First-principles data

formula, symmetry, case, theory, electron work function [eV], expt.
tetragonal La2MgPd4Al3, P-4m2, "(001) surface, terminated by La over Al", r²SCAN, 2.22, -
orthorhombic Fe5Pt, Cmmm, "(110) surface, terminated by Fe over Fe and Pt", r²SCAN, 3.99, -
orthorhombic Pr3Ag4Sn4, Immm, "(100) surface, terminated by Pr3Ag4Sn4 over Pr3Ag4Sn4", r²SCAN, 3.94, -
tetragonal ordered Zr0.5Ti1.5Cu, P4mm, "(001) surface, terminated by Cu over Zr", r²SCAN, 3.95, -
tetragonal Ba2Cu3O4Cl2, I4/mmm, "(103) surface, terminated by O2Cl over Ba", r²SCAN, 4.16, -
tetragonal W2B, I4/mcm, "(101) surface, terminated by W over B", r²SCAN, 4.37, -
TiIrPtAl, I-4m2, "(101) surface, ending in half a plane of Pt over Al", r²SCAN, 4.60, -
hexagonal NaPt3B, P6/mmm, "(10-11) surface, terminated by 3 Pt over B", r²SCAN, 4.86, -
cubic TmRh3B, Pm-3m, "(111) surface, terminated by TmRh3 over B", r²SCAN, 4.46, -
tetragonal CuAg5, P4/mmm, "(100) surface, terminated by half a plane of CuAg2 over 3 Ag", r²SCAN, 4.25, -
tetragonal Pt2CuZn, I4/mmm, "(001) surface, terminated by half a plane of CuZn over 2 Pt", r²SCAN, 4.31, -
LaB6, Pm-3m, "(100) surface, ending in B over 4 B", r²SCAN, 3.70, "work function 2.6 eV (single crystal, (100) face, 300 K, field-emission retarding potential)"